Simulation summary

Task: estimate the WC result for barium strontium iron oxide (BaSrFe₂O₆) in P4/mmm (spins parallel).
Answer: maximum spin magnetic moment on a single atom 2.658 Bohr magnetons

Task: estimate the PBEsol result for iron platinum oxide (Fe₃PtO) in Pm-3m (spins parallel).
Answer: magnetization M 1.57 μB/atom

Q: What does RS-DDH give for Ta₂SrSb₂O₁₁ in Cm?
A: The calculated band gap Eg is 4.42 eV.

Task: estimate the PBEsol+U result for calcium nickel manganese oxide (Ca₃NiMnO₆) in R-3c (-3.6% biaxial strain in the (11-20) plane) (remark: not the ground state).
Answer: magnetization M 0.45 μB/atom

Q: What does r2SCAN give for plutonium ruthenium boride (PuRu₃B₂) in P6/mmm (remark: doubtful)?
A: The polycrystalline shear modulus in the Voigt-Reuss-Hill approximation is 104.8 GPa, the modulus of elasticity (Hill average) is 273.1 GPa, the second-order elastic constant C11 is 369.8 GPa, the second-order elastic constant C12 is 157.8 GPa, the second-order elastic constant C13 is 163.9 GPa and the second-order elastic constant C33 is 375.9 GPa.

Q: What does WC give for Cd3MgSSe3 in P3m1?
A: The electron band mass is 0.10 m_0.

Q: What does PBEsol give for Ga₄NP₃ in P3m1 (+2% uniaxial strain along [1-100])?
A: The strain energy per atom is 2.572 meV atom⁻¹ and the tension-positive uniaxial stress is 2.347 GPa.

Q: What does r2SCAN give for KNaTl2Cl8 in I-4 (-3% uniaxial strain along [100], other dimensions held)?
A: The avg. NN distance rNN is 2.548 Å, the minimum first-shell coordination distance d_min of K is 3.050 Å and the longest K–X distance (X = first-shell neighbor) is 3.228 Å.

Task: estimate the PET-OMat-S (machine-learned potential) result for NbRu₂RhAl₂ intermetallic in P4mm.
Answer: lowest optical phonon frequency at Γ (imaginary shown as negative) 105.5 cm⁻¹

Q: What does SevenNet-0 (machine-learned potential) give for HfLaSbO₆ in P312 (-0.5% biaxial strain in the (11-20) plane)?
A: The strain energy per atom is 0.407 meV atom⁻¹ and the mean in-plane stress (negative in compression) is -0.893 GPa.

Q: What does HSE06 give for stannite HgCu₂SiTe₄ in I-42m?
A: The lattice parameter along the a axis is 6.152 Å, the c lattice constant is 11.92 Å, the density ρ is 6.377 g/cm³, the avg. NN distance rNN is 2.591 Å, the minimum first-shell coordination distance d_min of Cu is 2.592 Å and the longest Cu–X distance (X = first-shell neighbor) is 2.592 Å.
Experimentally, it has a = 6.092, c = 11.831 Å (tetragonal) and a density of 6.5416 g/cm³ (tetragonal, calculated from X-ray cell).

Q: What does PET-OMat-S (machine-learned potential) give for wurtzite InP in P63mc?
A: The atomic volume is 26.4 A^3/atom.
In experiments on InP (F-43m), the volume is 25.03 Å³/atom (diffraction).

Q: What does HSE06 give for Ti2FeIr2PdTl2 in P-4m2?
A: The calculated band gap Eg is 0.00 eV.

Task: estimate the PBEsol result for manganese palladium phosphide (MnPdP) in P-62m (spins up-up-down).
Answer: avg. NN distance rNN 2.368 Å

Task: estimate the HSEsol result for CSe2 in P42/mnm (+2.25% shear strain between [110] and [001]) (remark: doubtful).
Answer: reciprocal of the direction-averaged inverse hole effective mass 0.911 m_0

Task: estimate the r2SCAN result for Ni₃Sn₄ intermetallic in C2/m (-1.2% uniaxial strain along [100]) (remark: doubtful: the average over energy may be far from the value at the Fermi level itself, and can even change the other way).
Answer: DOS near EF (about ±0.2 eV) 0.387 states/eV per atom

Q: What does vdW-DF2 give for RuAu2O5 in I4mm (on the lattice of RuCu2O5)?
A: The DOS near EF (about ±0.2 eV) is 0.274 states/eV per atom.

Q: What does WC give for SrAuBi in P-6m2?
A: The DOS near EF (about ±0.2 eV) is 0.297 states/eV per atom and the average band velocity magnitude at EF is 3.893 10⁵ m/s.

Task: estimate the PBEsol result for a 2D form of Sb₄SSeTe₄ (+2% uniaxial strain along a shortest lattice vector) (remark: doubtful).
Answer: ionisation energy 4.96 eV

Q: What does r2SCAN give for Hg₅Mg₂Se₂Te₅ in R3m?
A: The atomic volume is 33.0 A^3/atom.

Q: What does PBEsol give for Ca2ZrS2Se2 in I4/mmm (at 3 GPa)?
A: The atomic volume is 24.0 A^3/atom.

Q: What does PBEsol+DMFT give for CuSrO₆I in P-31c (-3% biaxial strain in the (0001) plane, other dimensions held)?
A: The largest long-lived d-shell local moment in the paramagnetic state is 1.525 Bohr magnetons and the maximum instantaneous local moment of a d shell is 1.624 Bohr magnetons.

Q: What does HSE06 give for CdAg₂GeTe₃S in Cm (Cm order with 50% unlike pairs)?
A: The atomic volume is 30.0 A^3/atom.

Task: estimate the HSE06 result for hafnium titanium tantalum silicide (Hf₃TiTa₄Si₄) in Amm2.
Answer: DOS near EF (about ±0.4 eV) 0.353 states/eV per atom

Q: What does PBEsol give for Li2PdS2 in Cmc21?
A: The bulk modulus K is 47 GPa.

Task: estimate the SCAN+rVV10 result for Ca2ScPd4Ge3 in P-4m2.
Answer: DOS near EF (about ±0.2 eV) 0.439 states/eV per atom

Q: What does SevenNet-0 (machine-learned potential) give for Li3MgV2Pd18 in I4mm?
A: The second-order elastic constant C44 is 52.11 GPa, the Hill-averaged Poisson ratio is 0.370, the isotropic aggregate VP is 4.332 km s⁻¹, the polycrystalline transverse sound velocity is 1.969 km s⁻¹ and the Debye temperature ΘD from the average sound velocity is 268.1 K.

Task: estimate the vdW-DF-C09 result for cobalt oxide (Co₂O₃) in Ia-3.
Answer: calculated band gap Eg 0.15 eV
As measured, Co2O3 (phase not stated) has a band gap of 1.8 eV (approximate value).

Q: What does PBEsol give for Mn₂Co₅Pt intermetallic in P4mm (+1% biaxial strain in the (110) plane)?
A: The DOS near EF (about ±0.2 eV) is 1.040 states/eV per atom, the DOS spin polarization near EF is -23.76 %, the maximum spin magnetic moment on a single atom is 3.313 Bohr magnetons, the strain energy per atom is 2.139 meV atom⁻¹ and the mean in-plane stress (negative in compression) is 3.217 GPa.

Task: estimate the TM result for monoclinic WMgO₄ (-1.5% uniaxial strain along [010]).
Answer: strain energy per atom 1.449 meV atom⁻¹ and tension-positive uniaxial stress -2.622 GPa

Task: estimate the r2SCAN result for Si₄Ge₇C₅ in Pm.
Answer: formation energy 0.56 eV atom⁻¹

Task: estimate the PBEsol result for Pd₂CuSn intermetallic in P4/mmm.
Answer: DOS near EF (about ±0.2 eV) 0.391 states/eV per atom and average band velocity magnitude at EF 6.799 10⁵ m/s